Computed values

ordered ScNbSn0.75Ge0.25 [I4mm, #107]
functional: AM05
density of states within about 0.4 eV of the Fermi energy: 0.803 states/eV per atom

GaAl5N5As [Cm, #8]
functional: rVV10
volume: 12.5 Å^3/atom

IrIn2 [Fm-3m, #225]
functional: N12-SX
density of states within about 0.2 eV of the Fermi energy: 0.410 states/eV per atom
Fermi velocity averaged over the Fermi surface: 10.15 10⁵ m/s

AuP [Imma, #74]
functional: DFT-PBEsol
volume: 20.2 Å^3/atom

Sr2Ag3 [Immm]
functional: AM05
volume: 26.7 Å^3/atom

ceria (cerium(IV) oxide), +2% biaxial strain parallel to (001)
functional: DFT-PBEsol
volume: 13.5 Å^3/atom
expt.: unstrained CeO2 (Fm-3m): volume = 13.19 Å³/atom (295 K, diffraction)

NaDyS2 [R-3m, #166], +1% biaxial strain parallel to (11-20)
functional: DFT-PBEsol
remark: without LO-TO splitting
highest phonon wavenumber at q = 0 (without LO–TO splitting): 262 cm^-1

CuPt7Ge2 [Cm, #8]
functional: DFT-PBEsol
remark: doubtful
density of states within about 0.2 eV of the Fermi energy: 0.506 states/eV per atom

Zr3Ti3Ge2P [P-62m]
functional: MACE-MPA-0 (machine-learned potential)
lowest Γ-point phonon frequency excluding acoustic modes (imaginary reported as negative): 121.1 cm^-1

chalcopyrite magnesium silicon diphosphide, uniaxial strain ∥ [100]: +3%, transverse dimensions constant
functional: DFT (r2SCAN)
nearest-neighbor distance averaged over all atoms: 2.343 Å
shortest Si–neighbor distance in the first coordination shell: 2.264 Å
longest Si–neighbour distance in the first coordination sphere: 2.273 Å

KInSe [Cmcm]
functional: OFR2
volume: 28.0 Å^3/atom

L21 VFe2Si, under 7.5 GPa pressure
functional: PET-OMat-S (machine-learned potential)
volume: 10.8 Å^3/atom
expt.: VFe2Si (Fm-3m) at ambient pressure: volume = 11.15 Å³/atom (diffraction)

IrPtCu [P4/nmm, #129]
functional: DFT (LDA)
volume: 13.2 Å^3/atom

In3AlAsP3 [Pmm2]
functional: DFT (r2SCAN)
maximum zone-centre phonon frequency ω_max of the modelled cell: 402.9 cm^-1
mixing enthalpy with respect to Pmm2 In3AlP4 and Pmm2 In3AlAs4: 3.895 meV/atom

rhombohedral graphite (carbon) [R-3m, #166], +2.25% shear deformation between [1-100] and [11-20]
functional: DFT (LDA)
energy relative to the unstrained structure: 6.052 meV/atom
shear stress σ_s: 9.989 GPa

ScY3Ag2 [P4/mmm, #123], lattice fixed to that of LaY3Ag2
functional: SG4
density of states within about 0.2 eV of the Fermi energy: 1.179 states/eV per atom